Computed values

- smithsonite (ZnCO3), ε_biax = +1% in the (0001) plane: MACE-MPA-0 (machine-learned potential) atomic volume 10.0 Å3/atom; vs experimental value: unstrained ZnCO3 (R-3c): volume 9.39 Å³/atom (diffraction)
- PtAl2 in I4/mmm: GGA-PBEsol N(E) within ~0.2 eV of E_F 0.242 states/eV per atom, Fermi velocity averaged over the Fermi surface 9.601 10⁵ m/s
- La2ScAlO6 in P4/mmm, at 10 GPa: GGA-PBEsol atomic volume 11.3 Å3/atom
- TaMo3S5Se3 in P3m1, ε_biax = +1% in the (0001) plane: PET-OMat-S+D3(BJ) (machine-learned potential) atomic volume 18.9 Å3/atom
- NaSr2CBr in P4mm: PET-MAD-S 1.6 (machine-learned potential) atomic volume 29.6 Å3/atom
- TlScF4 in P4/mmm: r2SCAN meta-GGA atomic volume 17.7 Å3/atom
- 3R-WS2 in R3m, +1% biaxial strain in the (10-10) plane: PBE+D3(BJ) atomic volume 17.7 Å3/atom; vs experimental value: unstrained WS2 (R3m): volume 17.74 Å³/atom (diffraction)
- MgNiO2 in C2/m, -0.75% biaxial strain in the (001) plane: PET-OMat-S (machine-learned potential) atomic volume 9.4 Å3/atom
- RuFeO3 in R3m: GGA-PBE atomic volume 12.8 Å3/atom
- In2O3 in P3_121, ε_biax = -0.5% in the (11-20) plane: r2SCAN meta-GGA atomic volume 12.2 Å3/atom; vs experimental value: unstrained In2O3 (R-3c): volume 12.61 Å³/atom (diffraction)
- ScInN2 in P4/mmm, uniaxial [110] strain of +3.6%: GGA-PBE calculated smallest valence-to-conduction band gap at the same k-point 0.617 eV
- Al2Ti in Immm: MACE-MPA-0 (machine-learned potential) (remark: doubtful: it relaxed to a cell whose proportions differ from the given one's by over 8%) E_form -0.24 eV/atom
- WMo2VSe8 in Pm: PBE+D3(BJ) N(E) within ~0.4 eV of E_F 0.358 states/eV per atom
- HgBe3S4 in Pm, external pressure of 4.5 GPa: HSE06@PBE calculated band gap 2.81 eV
- rock-salt AlAs in Fm-3m, -1.5% biaxial strain in the (001) plane: LAK calculated band gap 0.00 eV; vs experimental value: unstrained AlAs (F-43m): band gap 2.16 eV (298 K)
- LiAuClI in Pmm2: PBEsol+D3 (remark: doubtful) hole effective mass (harmonic mean over directions) 0.464 m₀
- SrPbSn2O6 in I-42m, uniaxial [001] strain of +2%: GGA-PBE ⟨ε_⊥⟩ -0.612 %
- BiSbSeTe2, two-dimensional crystal, in-plane strain: -3%, biaxial: GGA-PBE (remark: doubtful) ionization potential 4.94 eV
- CaCd2P2 in P-3m1: GGA-PBE hole effective mass (harmonic mean over directions) 0.187 m₀
- NaBiHf2O6 in R3: GGA-PBEsol hole effective mass (harmonic mean over directions) 2.523 m₀, Hill shear modulus 69.56 GPa, VRH Young's modulus 175.5 GPa, elastic stiffness coefficient c11 235.5 GPa, elastic stiffness coefficient c12 94.99 GPa
- Li2MnCoAs2 in P-4m2: DFT-LDA (remark: doubtful) calculated band gap 0.00 eV
- CdO in P4/nmm: rVV10 (remark: doubtful) N(E) within ~0.2 eV of E_F 0.148 states/eV per atom
- Mg2TlGa in F-43m: PET-OMat-S (machine-learned potential) atomic volume 23.0 Å3/atom
- ZnSe, +3% biaxial strain parallel to (111), zero out-of-plane strain: PET-OMat-S (machine-learned potential) total energy per atom referenced to zero strain 16.98 meV/atom, mean in-plane normal stress in the tension-positive convention 3.545 GPa
- tetragonal BaC2: GW (G₀W₀@PBE) calculated band gap 3.27 eV
- LiInTe2 in R3m, ε_biax = +1% in the (0001) plane: PET-OMat-S+D3(BJ) (machine-learned potential) atomic volume 32.1 Å3/atom
- MgZnGe2O6 in R3, uniaxial [11-20] strain of -1.2%: GGA-PBEsol electron band mass 0.28 m₀
- Al4PSb2As in Pm: GGA-PBE hole effective mass (harmonic mean over directions) 0.333 m₀
- CoAl2B6 in R-3m: MACE-MPA-0 (machine-learned potential) (remark: not the ground state) K_0 227 GPa
- InAu2PbSn2 in R3m: MACE-MPA-0 (machine-learned potential) K_0 56 GPa
- HfTi4Nb2N7 in R3m, in the unit cell of HfTi4V2N7: GGA-PBE mean nearest-neighbour distance 2.113 Å, avg. NN distance at the Nb site (6 neighbors) 2.169 Å
- Al4Te2SeS in P3m1: PET-OMAD-S+D3(BJ) (machine-learned potential) E_form -0.43 eV/atom